First-principles data

| Compound | Space group | System | Method | Remark | Result | experimental value |
|---|---|---|---|---|---|---|
| RhCu₅Al₂ | R-3m | - | PBE+SOC | - | theoretical bandgap energy 0.0 eV | - |
| silver chromium disulfide | R3m | - | SevenNet-0 (machine-learned potential) | - | V/N 19 Å³/atom | volume = 18.11 Å³/atom (diffraction) |
| Be₃CdS₂Te₂ | R3m | - | PBE | without LO-TO splitting | maximum zone-center phonon frequency (no LO-TO splitting) 585 cm⁻¹ | - |
| AlSb | F-43m | +1% biaxial strain in the (111) plane | PBEsol | - | V/N 30 Å³/atom | unstrained AlSb (F-43m): volume = 28.86 Å³/atom (diffraction) |